Mg₃CdZn₄Te₈ (magnesium cadmium zinc telluride) [P3m1, No. 156] by DFT-r2SCAN (remark: without LO-TO splitting) => highest zone-center phonon 292 cm⁻¹
ZnSc₂ZrN₄ (zinc scandium zirconium nitride) [I4̄, No. 82] by DFT-r2SCAN => formation energy -1.44 eV per atom
Ba₂Ca₂As₂O [I4/mmm, No. 139] by DFT-PBEsol => lowest optical phonon at the zone centre (negative if imaginary) 67.36 cm⁻¹, mean lattice thermal conductivity at 300 K 3.136 W/(m K), lattice thermal conductivity across the c axis at 300 K 3.871 W/(m K), mean lattice thermal conductivity at 300 K with a single isotope of each element 3.157 W/(m K)
La₂ZnHgHf₂As₆ [Pm, No. 6] by r2SCAN+D3(BJ)-ATM => formation energy -1.03 eV per atom
MgZnO₂ (magnesium zinc oxide) [R3m, No. 160] by GW (G0W0 from PBE) => calculated band gap 3.41 eV; vs experiment: MgZnO2 (alloy, P63mc): band gap 4.5 eV (film)
VCr₃B₂ (vanadium chromium boride) [Fmm2, No. 42] by rVV10 => density of states within about 0.2 eV of the Fermi level 0.867 states/eV per atom
AgBa₂TlI₆ (silver barium thallium iodide) [R3, No. 146] by DFT-r2SCAN => lowest optical phonon at the zone centre (negative if imaginary) 27.64 cm⁻¹, mean electronic relative permittivity 3.886, long-wavelength refractive index (mean over directions) 1.971, birefringence (extraordinary less ordinary index) -0.001
MnRhSb (manganese rhodium antimonide) [F4̄3m, No. 216] by HSE03 => calculated band gap 0.00 eV
Mg2AgGaTe4 [I-42m], +3% uniaxial strain along [001] by r2SCAN+SOC => volume 32.5 Å³ per atom
CsPtH₂ (cesium platinum hydride) [Cmcm, No. 63], at the lattice parameters of FrPtH₂ by HSEsol => calculated band gap 0.00 eV
BaAgZn2Ga [Imm2], at 3 GPa by r2SCAN+SOC => density of states within about 0.2 eV of the Fermi level 0.412 states/eV per atom
Nb₂GaP (niobium gallium phosphide) [R3̄m, No. 166] by DFT-HSE06 (remark: without LO-TO splitting) => highest zone-center phonon 435 cm⁻¹